DFT results

We ran r2SCAN+rVV10 on the (0 1 0) surface of Ta2O5 (Cmmm, no. 65) (19.4-Å-thick slab) and found that its ionization potential is 5.85 eV.

When the (0 1 0) surface of ordered Si0.75Ge0.25 (Imm2, no. 44) (12.9 Å slab, dangling bonds saturated with H) is calculated with DFT-PBE, the ionization potential is 4.49 eV.

When a 2D slab of Sb2OS2 (C2/m, no. 12) (2-layer slab) is calculated with rev-vdW-DF2, the ionization potential is 5.41 eV.

When the (1 0 0) surface of Ag3PS4 (Pmn2_1, no. 31) (7.5-Å-thick slab) is calculated with PBE+D3(BJ), the ionization potential is 5.68 eV.

When the (11-20) surface of TaSiC2 (R3m) (6.4 Å film) is calculated with DFT-r2SCAN, the ionization potential is 4.34 eV.

When the (11-20) surface of Ag2LiCl2Br (P3m1, no. 156) (3.8-Å-thick slab) is calculated with DFT-HSE06, the ionization potential is 7.20 eV.

We ran r2SCAN+rVV10 on a 2D slab of MoSSe (C2/m, no. 12) (1 ML) and found that its ionization potential is 5.77 eV.

We ran DFT (LDA) on a sheet of B3P2N (Cmcm) (2 layers) and found that its ionization potential is 4.68 eV.

When a sheet of ZrSSe (P3m1) (3 layers) is calculated with rev-vdW-DF2 (remark: doubtful), the ionization potential is 5.86 eV.

We ran DFT-HSE06 on the (11-20) surface of CuPt-type In0.5Ga0.5As (8.3-Å-thick slab) and found that its ionization potential is 5.32 eV.

When the (11-20) surface of ordered In0.5Ga0.5Sb (P3m1, no. 156) (9.1-Å-thick slab) is calculated with DFT-PBE, the ionization potential is 4.76 eV.

We ran DFT-r2SCAN on a (001) film of Rb2CaH4 (about 15 Å thick, with F for the outermost H) and found that its ionization potential is 3.87 eV.

As measured, SnO (P4/nmm) has an ionisation energy of 4.65 eV (film, p-type, measured in air, photoelectron spectroscopy in air). We ran r2SCAN+D3(BJ) on a 2D slab of α-SnO (P4/nmm, no. 129) (2-layer slab) and found that its ionization potential is 4.70 eV.

When a substitutional Cr impurity at the W site (CrW) in a sheet of WSSe (14.3% Cr-doped) is calculated with LAK (remark: doubtful), the ionization potential is 5.18 eV.

When the (1 0 0) surface of NaZnSb (P4/nmm, no. 129) (8.8-Å-thick slab) is calculated with DFT (LDA), the ionization potential is 3.37 eV.

We ran rSCAN on the (1 1 0) surface of anatase-type ZrO2 (7.1-Å-thick slab) and found that its ionization potential is 6.20 eV.

When the (010) surface of Ta2AsP (Imm2) (3.4 Å film) is calculated with DFT-PBE, the ionization potential is 4.81 eV.

When a (110) film of CsI (about 10 Å thick, with Tl for the outermost Cs) is calculated with DFT-PBE, the ionization potential is 5.60 eV.

We ran DFT-PBEsol on the neutral S vacancy (VS) in a sheet of SnS2 (36-atom simulation cell) and found that its ionization potential is 5.84 eV.

When a slab model of the (001) surface of ZnP2 (~14 Å thick) is calculated with revTPSS, the ionization potential is 5.03 eV.

When a 2D slab of ordered AlTe0.5Se0.5 (R3m, no. 160) (1 ML) is calculated with DFT (LDA), the ionization potential is 5.42 eV.

Experiment gives NaCl (Fm-3m) an ionisation energy of 8.54 eV (photoelectric threshold). We ran DFT-PBEsol on the (110) surface of rock-salt NaCl (Fm-3m) (4.0 Å film) and found that its ionization potential is 6.49 eV.

We ran revPBE on a 2D slab of Bi2Te2Se and found that its ionization potential is 5.37 eV.

In the lab, CsPbBr3 (Pnma) shows an ionisation energy of 5.8 eV (film). We ran DFT (LDA) on the (100) surface of CsPbBr3 (I4/mcm) (4.0 Å film) and found that its ionization potential is 5.92 eV.